ordered Zr0.5Ti0.5O2 (001) surface (space group C2/m), 13.0 Å thick / DFT-PBEsol / calculated minimum vertical band gap: 3.299 eV; vs experimental value: bulk Zr0.5Ti0.5O2 (alloy, Pbcn): band gap = 3.65 eV (diffuse reflectance at room temperature)
HfPt2S6 (space group P-31m) / rVV10 / hole conductivity effective mass (directional harmonic mean): 0.703 m_e
B1 silver(I) chloride (001) surface, 22.2 Å thick / DFT (LDA) / conduction band minimum below the vacuum level: 5.05 eV; vs experimental value: AgCl (Fm-3m): electron affinity = 3 eV
Ag, (001) film, about 10 Å thick, with Ti for the outermost Ag / DFT-r2SCAN (remark: doubtful) / E_vac − E_F: 3.89 eV
nickel gallium sulfide, In(Ga) in a sheet, 1 out of 8 / DFT-r2SCAN (remark: not the ground state) / cell spin magnetic moment: 8 μ_B / largest local magnetic moment (spin contribution): 1.398 μ_B
ordered Sn0.5Si0.25Ge0.25O2 (space group Pm) / DFT-PBE / calculated bandgap energy: 1.18 eV
AgLi5Cl6 (space group P-3m1) / DFT-PBEsol / lattice constant a: 3.614 Å / c-axis length: 17.98 Å
C40 niobium disilicide (0001) surface, 17.5 Å thick / DFT-PBEsol / E_vac − E_F: 4.08 eV; vs experimental value: NbSi2 (P6222): work function = 4.34 eV
MoSeTe (space group R3m), atomically thin sheet, 1 ML / DFT (LDA) (remark: doubtful: it includes the strain energy of another functional's geometry) / formation energy from the elements: -0.36 eV/atom
Sc2MgGeO6 (010) surface (space group P2_1/c), 5.3 Å thick / DFT-PBEsol / ionization potential (IP): 6.34 eV
AgSrAs (space group P6_3/mmc) / DFT-r2SCAN / calculated E_LUMO − E_HOMO: 0.085 eV
anti-Ruddlesden-Popper Sr4Sb2O, Bi(Sr) (14-fold site), Bi doping level: 5% / DFT-HSE06 / calculated largest spacing between adjacent energy levels near the Fermi level: 0.933 eV
ZnPd (11-20) surface (space group R-3m), 8.5 Å thick / DFT (LDA) / average nearest-neighbor distance: 2.518 Å / separation of the film's two opposite outermost atomic planes: 7.093 Å / shortest interatomic contact: 2.487 Å
cesium hexaiodotellurate (111) surface (space group Fm-3m), 20.1 Å thick / HSE06@PBE / conduction band minimum below the vacuum level: 4.15 eV
Ga2NP (11-20) surface (space group P3m1), 5.3 Å thick / PET-OMat-S (machine-learned potential) / surface energy σ: 0.55 J/m2
gray arsenic, He(i) (q = 0), 32-atom cell, chemical potentials of the pure elements / DFT-PBEsol / defect formation energy: 1.41 eV
Al4ZnNi (space group I422) / DFT-r2SCAN (remark: doubtful: it includes the strain energy of another functional's geometry) / formation energy from the elements: -0.21 eV/atom
ordered Ge0.25Sn0.25Si0.5O2 (space group Immm) / DFT-PBE / density: 5.431 g/cm^3 / average nearest-neighbor distance: 1.842 Å / lattice constant a: 5.788 Å / b lattice parameter: 6.213 Å / c-axis length: 6.385 Å / average distance d_avg from Si to the 6 nearest atoms: 1.832 Å
scandium aluminate (space group R3c), Co(Al), Co doping level: 25% / HSEsol / calculated E_LUMO − E_HOMO: 4.386 eV
BiTl2Rb (space group I4/mmm), Vac(Rb) (q = 0), -0.8% biaxial (001) strain, 32-atom supercell, elemental reference states / PET-OMAD-S (machine-learned potential) / defect formation energy: 0.75 eV
ZnSiSb2 (11-20) surface (space group R3m), 8.5 Å thick / DFT-PBEsol (remark: doubtful) / density of states N(E) averaged over approximately E_F ± 0.2 eV: 0.142 states/eV per atom
ordered GaTe0.5Se0.5, atomically thin sheet, +0.5% in-plane biaxial strain / LAK (remark: doubtful) / ionization potential (IP): 5.92 eV
AlScCO (space group R-3m), As(C), 1 out of 8 / DFT-PBEsol (remark: doubtful) / substitutional energy: 1.02 eV
alpha-Hg3S2Cl2 / r2SCAN+D3(BJ) / calculated largest spacing between adjacent energy levels near the Fermi level: 2.451 eV / calculated E_LUMO − E_HOMO: 2.451 eV; vs experimental value: band gap = 2.56 eV (indirect)
ordered PbS0.5Se0.5 (110) surface (space group P4/mmm), 12.0 Å thick / PET-OMat-S (machine-learned potential) / surface energy σ: 0.12 J/m2
WTi3CN (space group Imm2), C(i) (q = 0), 30-atom cell, chemical potentials of the pure elements / r2SCAN+SOC (remark: doubtful: it includes the strain energy of another functional's geometry) / defect formation energy: -1.78 eV
RhRu2 (space group C2/c) / DFT-r2SCAN / calculated bandgap energy: 0.00 eV
TiSn3S4Se4 (space group Cm), Br substituting for S (site 2 of 3), 1 in 8 / SCAN (remark: doubtful: it includes the strain energy of another functional's geometry) / substitutional energy: -0.74 eV
ordered InGa0.5Al0.5O3 (space group P-6m2), Pb(In), 1 out of 6 / PBEsol+D3(BJ) (remark: doubtful: the moment doesn't fit the electron count, so bands are partly filled on this k-mesh) / cell spin magnetic moment: 0.690 μ_B / largest local magnetic moment (spin contribution): 0.172 μ_B
PbRh6Ge (space group P-6m2) / DFT-PBE / density of states N(E) averaged over approximately E_F ± 0.4 eV: 0.965 states/eV per atom
rubidium hexachloroplumbate (space group Fm-3m), Ga(Pb), 1 out of 4 / DFT-PBEsol (remark: doubtful: the cell's symmetry or starting geometry may have kept it from a lower structure) / largest local magnetic moment (spin contribution): 0.029 μ_B
GeSiO4 (space group P21), (100) surface, 4.4 Å film / PBE+D3(BJ) (remark: doubtful: it includes the strain energy of another functional's geometry) / surface energy σ: 0.55 J/m2